{"formula": "CdZrO3", "sg": "Pnma", "xc": "GGA-PBEsol", "remark": "without LO-TO splitting", "highest-frequency Γ mode without LO–TO splitting [1/cm]": 742}
{"formula": "FePb2", "sg": "I4/mcm", "xc": "HSE", "remark": "doubtful; without LO-TO splitting", "highest-frequency Γ mode without LO–TO splitting [1/cm]": 150}
{"formula": "AlNbO4", "sg": "I-4m2", "case": "-2% biaxial strain in the (001) plane", "xc": "GGA-PBEsol", "remark": "without LO-TO splitting", "highest-frequency Γ mode without LO–TO splitting [1/cm]": 754}
{"formula": "PdNi2Sn4", "sg": "R-3m", "case": "at 8 GPa", "xc": "r²SCAN", "remark": "without LO-TO splitting", "highest-frequency Γ mode without LO–TO splitting [1/cm]": 244}
{"formula": "Mg6RuIn2", "sg": "P-62m", "xc": "GGA-PBEsol", "remark": "without LO-TO splitting", "highest-frequency Γ mode without LO–TO splitting [1/cm]": 267}
{"formula": "Lu2C3N6", "sg": "R32", "case": "+1.5% biaxial strain in the (10-10) plane", "xc": "GGA-PBEsol", "remark": "without LO-TO splitting", "highest-frequency Γ mode without LO–TO splitting [1/cm]": 2053, "observed": "unstrained Lu2C3N6 (R-3c): highest zone-centre phonon = 2080 cm⁻¹ (infrared)"}
{"formula": "SrLaAg2Sb2", "sg": "P-3m1", "xc": "r²SCAN", "remark": "without LO-TO splitting", "highest-frequency Γ mode without LO–TO splitting [1/cm]": 165}
{"formula": "BeZn2STe2", "sg": "P63mc", "xc": "GGA-PBEsol", "remark": "without LO-TO splitting", "highest-frequency Γ mode without LO–TO splitting [1/cm]": 578}